Simulation summary

When Mo₂Si₃C₅ [R3m] (ε_biax = +2% in the (0001) plane, all other strains zero) is calculated with PBEsol (remark: without LO-TO splitting), the top optical phonon is 799 cm-1.
We ran r²SCAN on BeZn₄SeTe₄ [Imm2] ((001) biaxial strain, ε = -1.5%) and found that its energy relative to the unstrained cell is 2.906 meV/atom and its mean in-plane stress, positive in tension is -1.214 GPa.
We ran PBE0 on BaMgBiF [P4/nmm] ((001) biaxial strain, ε = -1%) and found that its computed smallest direct gap is 2.239 eV. In experiments on unstrained BaMgBiF (LaOAgS-type (1111) tetragonal, P4/nmm), the band gap is 0.9 eV (powder, diffuse reflectance).
We ran HSE06 on Ba6SiGeO2 [Imm2] (at 2 GPa) (remark: without LO-TO splitting) and found that its top optical phonon is 327 cm-1.
We ran r²SCAN on PtAg [Pm-3m] (remark: without LO-TO splitting) and found that its top optical phonon is 172 cm-1.
We ran PBEsol on Zr3SiO [Cmcm] and found that its bulk modulus is 168 GPa.
We ran r²SCAN on Ba₂ZnP₂ [Ibam] and found that its volume is 28.7 Å³/atom.
When ReFeNi [P3m1] is calculated with PET-OMat-S (machine-learned potential) (remark: not the ground state), the volume is 12.7 Å³/atom.
We ran HSE06 on VZn₃Cu₂ [P4/mmm] and found that its volume is 13.2 Å³/atom.
We ran r²SCAN on Ga₃Al₃P₄As₂ [P3m1] and found that its lattice constant a is 3.913 Å, its lattice constant c is 19.17 Å, its density is 3.684 g/cm³ and its mean distance to the nearest neighbour is 2.380 Å.
When Ga₃AlPSb₃ [Cm] (ε_biax = +2% in the (010) plane, all other strains zero) is calculated with r²SCAN, the mean distance to the nearest neighbour is 2.547 Å, the shortest distance from Ga to its first shell of neighbours is 2.416 Å and the longest distance from Ga to its first shell of neighbours is 2.746 Å.
We ran SevenNet-l3i5 (machine-learned potential) on Ba₆Bi₃IBr₂ [C2/m] (remark: without LO-TO splitting) and found that its top optical phonon is 94 cm-1.
We ran HSE06 on Sr₅CaGe₂O₂ [I4/mmm] and found that its energy of formation is -1.47 eV/atom.
When Fe3PbGe2 [P-6m2] is calculated with PBEsol, the lowest optical phonon at the zone centre (negative if imaginary) is 96.40 cm⁻¹.
When NaRhSe₂ [R-3m] is calculated with TM, the energy of formation is -0.70 eV/atom.
When Fr2Li3IBr4 [Cm] is calculated with PET-MAD-S 1.6+D3(BJ) (machine-learned potential), the energy of formation is -1.91 eV/atom.